{"compound": "ScHfZr2", "space_group": "Pnma, orthorhombic", "method": "DFT-PBEsol", "electronic density of states near the Fermi level (within about 0.4 eV) [states/eV per atom]": 1.022}
{"compound": "Rb2AgRhCl6", "space_group": "Fm-3m, cubic", "system": "(110) face, 14.0 Å thick film", "method": "MS-B86bl", "electron affinity (EA) [eV]": 5.20}
{"compound": "half-Heusler TiPtGe", "space_group": "F-43m", "system": "Ir substituting for Ge, 1 in 8", "method": "DFT-PBEsol", "ΔE_sub [eV]": 3.45}
{"compound": "VW4Si3", "space_group": "I4/mcm, tetragonal", "system": "(101) face, 8.6 Å thick film", "method": "HISS", "electronic density of states near the Fermi level (within about 0.2 eV) [states/eV per atom]": 0.433}
{"compound": "ZnAl2Se4", "space_group": "I41/amd", "system": "P substituting for Se, 1 in 32", "method": "DFT-PBEsol", "calculated largest eigenvalue gap in the neighborhood of the Fermi level [eV]": 1.380, "calculated energy gap between occupied and unoccupied states [eV]": 0.000, "lab value": "undoped ZnAl2Se4 (I-4): band gap = 3.52 eV (13 K, optical energy gap)"}
{"compound": "AgBSe2", "space_group": "I-42d", "method": "MACE-MPA-0 (machine-learned potential)", "E_f [eV per atom]": -0.07}
{"compound": "wolframite-type GaTaO4", "space_group": "P2/c", "system": "(001) surface, 5.0 Å film", "method": "SCAN+rVV10", "remark": "doubtful: it includes the strain energy of another functional's geometry", "surface energy per unit area [J m⁻²]": 1.58}
{"compound": "TaMo3S7Te", "space_group": "P3m1", "system": "neutral Mo interstitial, 36-atom cell, from the pure elements", "method": "GAM", "remark": "doubtful: it includes the strain energy of another functional's geometry", "ΔE_f [eV]": 3.46}
{"compound": "KCuCl2", "system": "(11-20) thin film, slab thickness of about 10 Å, indexed in the ordered cell, K atoms nearest the surface replaced with Cs", "method": "DFT (LDA)", "VBM depth below vacuum [eV]": 5.16}
{"compound": "ScOsGe", "space_group": "P-62m, hexagonal", "system": "(10-10) face, 18.0 Å thick film", "method": "DFT-r2SCAN", "average nearest-neighbor distance ⟨d_NN⟩ [Å]": 2.584, "slab thickness between the outermost nuclei [Å]": 16.69, "minimum atomic pair distance r_min [Å]": 2.444}
{"compound": "LiPoO2Br", "space_group": "P2_1/m, monoclinic", "system": "(001) face, 14.4 Å thick film", "method": "DFT-HSE06", "calculated band gap [eV]": 2.85}
{"compound": "In2GaP3", "space_group": "P2_1, monoclinic", "system": "neutral P_i defect, 24-atom host supercell, chemical potentials taken from the elemental phases", "method": "PET-OMat-S+D3(BJ) (machine-learned potential)", "ΔE_f [eV]": 2.77}
{"compound": "Ti4NiZn", "space_group": "P4/mmm, tetragonal", "method": "DFT-r2SCAN", "electronic density of states near the Fermi level (within about 0.2 eV) [states/eV per atom]": 0.727}
{"compound": "Ga2Al2N3P", "space_group": "R3m, rhombohedral", "system": "Ge_Al defect (3-fold site), on 1 of 8 sublattice sites", "method": "DFT-PBEsol", "electronic density of states near the Fermi level (within about 0.4 eV) [states/eV per atom]": 0.161}
{"compound": "L10 NbIr", "system": "Sb_Ir defect, on 1 of 16 sublattice sites", "method": "MACE-MPA-0 (machine-learned potential)", "ΔE_sub [eV]": 1.43}
{"compound": "Sr2CaMoO6", "space_group": "P2_1/c, monoclinic", "system": "Mg_Ca defect, on 1 of 4 sublattice sites", "method": "DFT-HSE06", "calculated largest eigenvalue gap in the neighborhood of the Fermi level [eV]": 3.773, "calculated energy gap between occupied and unoccupied states [eV]": 3.773, "lab value": "undoped Sr2CaMoO6 (P21/c): band gap = 2.7 eV (powder, diffuse reflectance)"}
{"compound": "Mg6Cd15SbTe20", "space_group": "Cm", "method": "DFT-PBEsol", "remark": "doubtful: the moment doesn't fit the electron count, so bands are partly filled on this k-mesh", "highest spin moment of any atom [μ_B]": 0.089}
{"compound": "CuAlSeTe", "space_group": "Cc, monoclinic", "method": "HSE12", "calculated band gap [eV]": 2.51}
{"compound": "ZrNiInSe3", "space_group": "Cmcm, orthorhombic", "method": "DFT-r2SCAN", "electronic density of states near the Fermi level (within about 0.4 eV) [states/eV per atom]": 0.544}
{"compound": "Al3P2Sb", "space_group": "Imm2, orthorhombic", "system": "(100) face, 12.1 Å thick film", "method": "DFT-r2SCAN", "surface energy per unit area [J m⁻²]": 0.80}
{"compound": "YIr2O6", "system": "(11-20) thin film, with a thickness of about 10 Å, orientation given in the ordered crystal's own axes", "method": "DFT-HSE06", "remark": "not the ground state", "highest spin moment of any atom [μ_B]": 0.556}
{"compound": "Zr4Pt2NiPd", "space_group": "Pm", "method": "optB86b-vdW", "remark": "doubtful: it includes the strain energy of another functional's geometry", "E_mix (ref. Zr2PtPd and Zr2PtNi, both Pmn21) [meV per atom]": 1.085}
{"compound": "PtInF6", "space_group": "P-1", "system": "neutral F vacancy (site 2 of 3), 32-atom cell, from the pure elements", "method": "PET-MAD-S 1.6 (machine-learned potential)", "ΔE_f [eV]": 2.04}
{"compound": "MnCo3Al2", "space_group": "P-3m1, trigonal", "method": "HISS", "electronic density of states near the Fermi level (within about 0.4 eV) [states/eV per atom]": 0.457, "spin polarization near the Fermi level [%]": -51.06, "highest spin moment of any atom [μ_B]": 3.774}